Simulation summary

DFT (r2SCAN) run on chromium(VI) oxide (Ama2, orthorhombic) finished: density = 2.82 g/cm³, formation energy ΔEcp relative to the most competing phases = 38 meV/atom, cohesive energy (E_coh) = 4.64 eV per atom; vs experiment: density = 2.82 g/cm³ (orthorhombic, X-ray), cohesive energy = 1733.6 kJ/mol, or 4.4919 eV per atom (298 K)
r2SCAN+rVV10 run on BaMn(CO3)F2 (P63/m, hexagonal) finished: G = 36 GPa, Young's modulus E = 94 GPa
DFT (r2SCAN) run on wurtz-stannite AgCd2GaS4 finished: ion-clamped dielectric constant (r²SCAN) = 5.72
r2SCANh run on CuMg2AlSe4 (I-4) finished: computed min. direct gap = 2.69 eV, density = 3.97 g/cm³, formation energy ΔEcp relative to the most competing phases = 14 meV/atom
DFT (r2SCAN) run on LuIrGe (Pnma, orthorhombic), wavelength: 633, thickness: 10 finished: chroma C* = 0.00, solar absorptance of a flat surface = 53 %, luminous transmittance T_lum at a film thickness of 10 nm = 30 %, bandwidth of hyperbolic dispersion = 0.00 eV
HSE06+D3 run on LuCl3 (R-3) finished: net spin moment = 0.00 μ_B/atom
DFT (r2SCAN) run on Sr2PtSi3 (Fmmm) finished: net spin moment = 0.00 μ_B/atom
HSEsol run on potassium phosphide (P-3c1, trigonal) finished: net spin moment = 0.00 μ_B/atom
r2SCAN+U run on Li3Cr2O5 (C2) (remark: the magnetic order is undecided) finished: site magnetic moment (max.) = 2.31 Bohr magnetons, saturation magnetisation μ_0M_s = 0.69 T, energy by which FM order is favored over the best competing order = 2 meV per magnetic atom
DFT (PBE) run on FeZr2O5 (Cmcm, orthorhombic) finished: cell volume per atom = 13.9 Å^3/atom
DFT (PBE) run on V2Pt (Pnma, orthorhombic), spin polarization neglected finished: formation energy = -0.27 eV per atom
r2SCAN+U run on YMn2O4 (P2/m, monoclinic) finished: computed min. direct gap = 0.77 eV
r2SCAN+rVV10 run on Cs2Hg6S7 (P42nm, tetragonal) finished: cell volume per atom = 28.3 Å^3/atom; vs experiment: volume = 27.62 Å³/atom (215 K, diffraction)
DFT (r2SCAN) run on iron(II) pyrophosphate (P-1, triclinic) finished: density = 3.86 g/cm³, cohesive energy (E_coh) = 5.33 eV per atom
r2SCAN+rVV10 run on CsCl-type cesium iodide finished: B0 = 14 GPa; vs experiment: bulk modulus = 12.8 GPa (CsCl structure, 298 K, adiabatic)
DFT (PBE) run on GdHS (P63/mmc, hexagonal) finished: formation energy = -1.54 eV per atom